{"formula": "pyrite-type AuSb2", "observed": "volume 24.60 Å³/atom (diffraction)", "xc": "DFT-PBE", "volume [Å³/atom]": 26}
{"formula": "2H-ZnS", "case": "+1.6% uniaxial strain parallel to [0001]", "observed": "unstrained ZnS (P63mc): volume 19.81 Å³/atom (diffraction)", "xc": "Stillinger-Weber (force field)", "volume [Å³/atom]": 20}